bcc SF6 [Im-3m], at 4 GPa by HSE06+D3 -> ⟨d$_{NN}$⟩ 1.556 Å, minimum distance from F to its nearest neighbors 1.556 Å, maximum distance from F to its first-shell neighbors 1.556 Å
VSnSe$_{2}$Te$_{2}$ [P2/m, monoclinic] by rVV10 (remark: not the ground state) -> volume 27.1 A^3/atom
BaCu$_{3}$O$_{4}$ [Cmmm, orthorhombic], -2.25% uniaxial deformation along [100] by r²SCAN -> cell length a 5.393 Å; vs experiment: BaCu3O4 (Cmmm): a = 5.54, b = 10.97, c = 3.94 Å (diffraction, on the paper's own axes)
Fe$_{13}$Ge$_{3}$ [Pm$\bar{3}$m, cubic], +0.75% uniaxial deformation along [110] by r²SCAN -> ρ$_{calc}$ 8.152 g/cm3, ⟨d$_{NN}$⟩ 2.478 Å, minimum distance from Fe to its nearest neighbors 2.456 Å, maximum distance from Fe to its first-shell neighbors 2.543 Å, mean transverse normal strain -0.379 %
NbRu5Al4 [P4/mmm] by r²SCAN -> volume 13.8 A^3/atom
Ba2BiTaO6 [R-3], at 6 GPa by EV93 -> threshold energy for strong absorption (10 per micrometer) 3.431 eV, R(589 nm) 17.46 %, 589 nm refractive index 2.436, extinction coefficient k at 589 nm 0.000, 193 nm refractive index 1.951, extinction coefficient k at 193 nm 1.547
Zn$_{6}$SSe$_{2}$Te$_{3}$ [Amm2, orthorhombic] by M06-SX -> calculated bandgap energy 1.95 eV
Cr3Hf2Ta3C8 [P2/m] by GGA-PBEsol -> wavenumber of the lowest-lying optical phonon at the Brillouin zone centre (negative if imaginary) 61.10 1/cm
FePd$_{7}$ [Fm$\bar{3}$m, cubic], (110) plane strained biaxially by +1.5% by DFT-LDA -> volume 14.1 A^3/atom
Nb2WS2Se4 [P3m1] by rev-vdW-DF2 -> density of states within about 0.2 eV of the Fermi energy 0.615 states/eV per atom
ordered RuGe$_{0.5}$Si$_{0.5}$ [P2$_{1}$, monoclinic], (010) biaxial strain, ε$_{∥}$ = +2.4%, ε$_{⊥}$ = 0 by PET-OMAD-S+D3(BJ) (machine-learned potential) -> energy relative to the unstrained structure 19.43 meV per atom, average in-plane normal stress (+ tensile, − compressive) 9.332 GPa
Ti$_{4}$IrNi$_{3}$ [R$\bar{3}$m, rhombohedral] by GGA-PBEsol -> formation energy from the elements -0.51 eV per atom